DFT results

Crystal & Space group & System & Method & Remark & Result & observed \\
\hline
FePt$_2$ & I4$_1$/amd, no. 141 & (001)-oriented surface, 17.2 Å thick layer & HSE06 & - & calculated energy band gap 0.00 eV & - \\
Pt3S2Te2Se2 & - & sheet & GGA-PBEsol & - & mixing energy relative to isostructural Pt$_3$S$_2$Se$_4$ and Pt$_3$S$_2$Te$_4$ sheets 6.540 meV per atom & - \\
Ag$_3$CoCu$_2$ & P3m1, no. 156 & (11-20)-oriented surface, 4.1 Å thick layer & HSE06 & - & calculated energy band gap 0.00 eV & - \\
Cu2PtNiAl4 & P4/mmm & - & r²SCAN & - & density of states within about 0.4 eV of the Fermi energy 0.221 states/eV per atom; Voigt–Reuss–Hill shear modulus 61.95 GPa; modulus of elasticity (Hill average) 165.2 GPa; elastic stiffness c11 203.8 GPa; elastic stiffness c12 145.4 GPa; elastic stiffness c13 149.2 GPa & - \\
Au$_6$Ge$_3$Sr$_2$ & P31m, no. 157 & neutral $\mathrm{Vac_{Au}}$ (3-fold site), simulation box of 33 atoms & HSE06 & - & density of states within about 0.4 eV of the Fermi energy 0.355 states/eV per atom & - \\
Ta$_5$W & Cmmm, no. 65 & (010)-oriented surface, 20.8 Å thick layer & LDA & - & density of states within about 0.2 eV of the Fermi energy 1.160 states/eV per atom & - \\
Ag2ZnSiS4 & Pc & Hg substituting for Zn, 1 in 4 & MACE-MPA-0 (machine-learned potential) & - & substitution energy E$_{sub}$ 1.35 eV & - \\
Ba$_2$H$_6$LiNa & P4/mmm, no. 123 & neutral $\mathrm{Vac_{Na}}$, 40-atom simulation cell, with respect to the elemental phases & HSE06 & doubtful: it includes the strain energy of another functional's geometry & defect formation energy 3.35 eV & - \\
Al$_2$Pd$_5$ & C2/c, no. 15 & - & HSE06 & - & density of states within about 0.4 eV of the Fermi energy 0.260 states/eV per atom & - \\
Sc2Se3 & P21/m & (010) surface, 5.7 Å film & mBEEF & - & E$_{vac}$ − E$_{CBM}$ 4.32 eV & - \\
AlB2-type tungsten diboride & - & - & MS-PBEl & - & average volume per atom 8.8 Å³ per atom & volume 8.03 Å³/atom (diffraction) \\
Al$_5$Ni & I4/mcm, no. 140 & neutral $\mathrm{Vac_{Ni}}$, 48-atom supercell, Ni-rich conditions & TM & - & defect formation energy 2.76 eV & - \\
Ni$_2$ScTi & P4/mmm, no. 123 & - & GGA-PBEsol & - & density of states within about 0.2 eV of the Fermi energy 1.018 states/eV per atom; Fermi velocity averaged over the Fermi surface 3.209 10⁵ m/s; Voigt–Reuss–Hill shear modulus 43.77 GPa; modulus of elasticity (Hill average) 118.7 GPa; elastic stiffness c11 186.8 GPa; elastic stiffness c12 117.1 GPa & - \\
Hf$_2$Pd$_{12}$ScTi & I4/mmm, no. 139 & - & SevenNet-0 (machine-learned potential) & - & Voigt–Reuss–Hill shear modulus 43.74 GPa; modulus of elasticity (Hill average) 120.3 GPa; max. Γ phonon freq. (computed cell) 186.3 1/cm; E$_{mix}$ (ref. ScHfPd$_6$ and TiHfPd$_6$, both P4/mmm) 4.989 meV per atom; Poisson's ratio (Voigt–Reuss–Hill average) 0.375; isotropic aggregate V$_P$ 4.408 km s⁻¹ & - \\
V11Pt & Immm & (001) surface, 12.4 Å film & HSEsol & - & work function Φ 4.92 eV & - \\
Mo$_4$TaW$_2$ & Cm, no. 8 & - & GGA-PBEsol & - & average volume per atom 15.7 Å³ per atom & - \\
Ga$_3$LaPt & I4mm, no. 107 & (100)-oriented surface, 10.8 Å thick layer & r2SCAN+SOC & - & density of states within about 0.2 eV of the Fermi energy 0.549 states/eV per atom & - \\
GeSb$_2$Te$_4$ (GST124) & R3m, no. 160 & $\mathrm{Rh_{Sb}}$ (site 1 of 2), 1/8 substitution & Hartree-Fock & doubtful & calculated largest energy gap near the Fermi level 3.933 eV; calculated E$_{LUMO}$ − E$_{HOMO}$ 3.933 eV & - \\
As$_3$Sb$_2$Sc$_6$Te & C2/m, no. 12 & neutral $\mathrm{Vac_{Sc}}$ (next to 3 As and 3 Sb), simulation box of 36 atoms & r²SCAN & - & average outward displacement of the defect's nearest neighbors -0.003 Å; maximum atomic displacement in the host lattice 0.088 Å & - \\
Ti4AuIn3 & P4/mmm & - & HSE06 & - & density of states within about 0.2 eV of the Fermi energy 0.615 states/eV per atom & - \\
HfSSe & Cm, no. 8 & freestanding sheet, 1 ML & PET-OMat-S+D3(BJ) (machine-learned potential) & - & cleaving energy 0.40 J m-2 & - \\
Pd$_4$Si & - & (101) surface slab, ca. 9 Å thick, outermost palladium exchanged for platinum & vdW-DF2 & - & density of states within about 0.2 eV of the Fermi energy 0.454 states/eV per atom & - \\
Ba$_4$IrSr$_5$ & I4/mmm, no. 139 & - & vdW-DF-cx & - & density of states within about 0.4 eV of the Fermi energy 0.861 states/eV per atom & - \\
Pd$_2$Ta & Immm, no. 71 & (100)-oriented surface, 5.7 Å thick layer & mBEEF & doubtful: it includes the strain energy of another functional's geometry & surface energy γ 2.22 J m-2 & - \\
InNOZn & Pmc2$_1$, no. 26 & (010)-oriented surface, 11.6 Å thick layer & GGA-PBEsol & - & surface energy γ 1.60 J m-2 & - \\
zinc-blende gallium arsenide & F-43m, no. 216 & vanadium atom occupying a Ga lattice site, 1/16 substitution & GW (G0W0 from r2SCAN) & - & calculated largest energy gap near the Fermi level 1.448 eV; calculated E$_{LUMO}$ − E$_{HOMO}$ 1.448 eV & undoped GaAs (F-43m): band gap 1.4 eV (300 K) \\
Al$_7$Ti & C2/m, no. 12 & neutral $\mathrm{Ti_{i}}$, simulation box of 32 atoms & r²SCAN & - & density of states within about 0.4 eV of the Fermi energy 0.460 states/eV per atom & - \\
Ag5Se & P-62m & neutral Ag vacancy (next to 10 Ag and 2 Se), 36-atom cell, Ag-rich & r²SCAN & doubtful & defect formation energy 0.42 eV & - \\
CaSe$_4$Y$_2$ & P2/m, no. 10 & neutral $\mathrm{Ca_{i}}$, simulation box of 28 atoms & r²SCAN & - & maximum atomic displacement in the host lattice 0.081 Å & - \\
Nb$_3$Ta$_{10}$ & P-1, no. 2 & - & r²SCAN & - & length of lattice vector a 5.477 Å; b lattice parameter 5.490 Å; unit-cell edge length c 8.081 Å & - \\
Ba$_3$NiO$_4$ & R-3c, no. 167 & $\mathrm{Cl_{O}}$ (next to 6 Ba), 1/16 substitution & HSE06 & doubtful: the run may have ended in a false, metastable or unconverged electronic or spin state & calculated largest energy gap near the Fermi level 0.909 eV; calculated E$_{LUMO}$ − E$_{HOMO}$ 0.705 eV; largest on-site spin moment 1.555 μB & - \\
CrIr$_6$Ti & P-6m2, no. 187 & $\mathrm{Au_{Ir}}$ (site 2 of 2), 1/18 substitution & MACE-MPA-0 (machine-learned potential) & - & substitution energy E$_{sub}$ 1.22 eV & - \\